Formula & Space group & System & Functional & Calculated bandgap [eV] & experimental value \\
\hline
Cu2GeSe2Te & Imm2, no. 44 & - & PBEsol & 0.0 & - \\
cesium yttrium cadmium selenide (CsYCdSe3) & Cmcm, no. 63 & - & HSE06 & 3.1 & optical gap 2.54 eV (for light along the 11.1 Å axis, at an unstated temperature, by optical absorption, on a single crystal) \\
CaB2Se4 & I4/m, no. 87 & - & HSE06 & 2.9 & - \\
ordered Mg0.5Zn0.5Se & Pmc2_1, no. 26 & - & LC-ωPBE & 7.6 & - \\
cesium sodium manganese hydride (Cs2NaMnH6) & P-3m1, no. 164 & +3% equibiaxial strain in (0001), other strain components zero & AM05 & 0.0 & - \\
Ti-Sn compound Ti7Sn4 & R-3m, no. 166 & - & EV93 & 0.0 & - \\
Ca-Ni-Cu-Ga compound Ca2NiCu3Ga4 & P-4m2, no. 115 & - & HSE06 & 0.0 & - \\
Cs2Na2NiPdSe4 & Pmm2 & - & HSE06 & 1.4 & - \\
Mo3PtB4 & Pmmm & - & optB88-vdW & 0.0 & - \\
magnesium mercury zinc telluride (MgHg2Zn3Te6) & P3m1, no. 156 & - & evGW0@PBEsol & 1.1 & - \\
ordered AgGaS1.5Te0.25Se0.25 & P1, no. 1 & - & MS0 & 1.2 & - \\
silver copper selenide (Ag3CuSe2) & Ibam, no. 72 & - & HSE06 & 1.0 & - \\